| formula | space group | measured | functional | remark | result |
|---|---|---|---|---|---|
| MgWO4 | I41/amd | MgWO4 (P2/c): formation enthalpy -1518 kJ/mol | r2SCAN | - | ΔEf -2.5 eV atom⁻¹ |
| BaPb2Cl6 | P3 | - | HSE06 | - | calculated lowest direct bandgap 4.65 eV |
| CNSeCl | Pnma | - | PBE+D3 | - | density ρ 2.60 g/cm^3 |
| Na2MgAlF7 weberite | - | - | r2SCAN | - | ΔEf -3.6 eV atom⁻¹ |
| Na2SiN2 | I-42d | - | HSE06 | - | ΔEf -0.6 eV atom⁻¹ |
| Nd2O3 | Pbcn | Nd2O3 (P-3m1): formation enthalpy -435 kcal/mol, or -3.77 eV/atom (298 K); Nd2O3 (P321): volume 15.35 Å³/atom (diffraction) | a learned potential, on a structure that the potential relaxed and DFT didn't | - | equilibrium volume V0 from ML force field relaxation only (no DFT relaxation) 15.67 Å^3/atom; MLIP formation energy (MLIP-relaxed structure, no DFT relaxation) -3.682 eV atom⁻¹; machine-learned force field energy above the hull of competing phases (MLFF-optimised geometry, not optimised by DFT) 57 meV atom⁻¹ |
| NaFe2OF5 | Imm2 | - | PBE+U | - | ΔEf -2.5 eV atom⁻¹ |
| SrFeNiAs2 | I-4m2 | - | r2SCAN | - | V/N 19 Å^3/atom |
| LuPtSi | P-62m | - | PBE | - | net spin moment 0.0 Bohr magnetons per atom |
| Ca(BF4)F | C2/c | - | PBE | - | ΔEf -3.3 eV atom⁻¹ |
| CsBr2F | P4/mmm | - | HSE06 | - | calculated band-gap energy 3.1 eV |
| Cu3AsS4 | Pmn2_1 | - | r2SCAN | the crystal is unstable | energy liberated on incorporation of O2 3.51 eV per molecule |